Computed values

crystal, symmetry, case, method, volume [Å³/atom], measured
Pb4SSe3, I4/mmm, +1.5% uniaxial strain along [001], PET-OMAD-S (machine-learned potential), 28.1, -
WMo3N4, #156, -1.6% isotropic strain within the (0001) plane, DFT (LDA), 9.5, -
Hg2SeTe, P3m1, -, MACE-MPA-0 (machine-learned potential), 34.1, -
hexagonal-diamond Ge, P63/mmc, +0.75% biaxial strain in the (0001) plane, SevenNet-l3i5 (machine-learned potential), 24.1, unstrained Ge (Fd-3m): volume 22.63 Å³/atom (diffraction)
HfV3O8, #47, +3% isotropic strain within the (001) plane, DFT-PBEsol, 11.0, -
AlGaN2, #166, -, DFT-PBEsol, 8.8, -
Sn2SiGeO8, #71, +2% isotropic strain within the (001) plane, MACE-MPA-0 (machine-learned potential), 11.0, -
InS, #140, -, DFT-PBE, 26.5, InS (Pnnm): volume 23.29 Å³/atom (diffraction)